| formula | symmetry | system | method | volume [Å³/atom] | observed |
|---|---|---|---|---|---|
| Bi2NPPb4 | Amm2, orthorhombic | - | r²SCAN | 27.2 | - |
| ordered Sc0.5In0.5N | P4/mmm, tetragonal | - | PET-MAD-S 1.6+D3(BJ) (machine-learned potential) | 11.8 | - |
| OS3Zn4 | P3m1, trigonal | biaxial ε∥ = -2%, (0001) plane | PBE+D3(BJ) | 17.4 | - |
| Cl4PbSr | R-3m, rhombohedral | - | DFT-LDA | 26.7 | - |
| ordered Mn3In0.5Ga0.5C | P4/mmm, tetragonal | biaxial ε∥ = -3%, (001) plane | MACE-MPA-0 (machine-learned potential) | 11.6 | - |
| AlO4V | P-421m, tetragonal | - | PET-OMat-S (machine-learned potential) | 10.0 | - |
| PbZrS3 | Pnma | -1.2% biaxial strain in the (010) plane | PET-OMAD-S (machine-learned potential) | 22.7 | unstrained PbZrS3 (Pnma): volume = 23.63 Å³/atom (diffraction) |
| ordered ZnS0.5Se0.5 | P-4m2, tetragonal | biaxial ε∥ = +2%, (001) plane | CHGNet 0.3.0 (machine-learned potential) | 22.1 | - |
| Co3FeNi3Pt | P-4m2, tetragonal | - | vdW-DF-cx | 11.2 | - |
| CO4Ti | Pmn21, orthorhombic | - | GGA-PBE | 13.6 | - |
| Ni3Cu | I4/mmm | -3% uniaxial strain along [110] | GGA-PBE | 11.0 | - |
| Y2HfZrO7 | Cm | - | r²SCAN | 13.5 | - |
| ordered Ge0.875Si0.125 | Pmm2, orthorhombic | biaxial ε∥ = +1.5%, (100) plane | Tersoff (force field) | 22.8 | - |
| ordered In0.25Ga0.5Al0.25P | Pm, monoclinic | biaxial ε∥ = +0.5%, (010) plane | GGA-PBEsol | 21.9 | - |
| ordered Mo0.5W0.5S2 | P-3m1, trigonal | - | DFT-LDA | 17.1 | - |
| Cs2PtC2 | P-3m1 | - | PET-MAD-S 1.6 (machine-learned potential) | 29.0 | volume = 28.71 Å³/atom (diffraction) |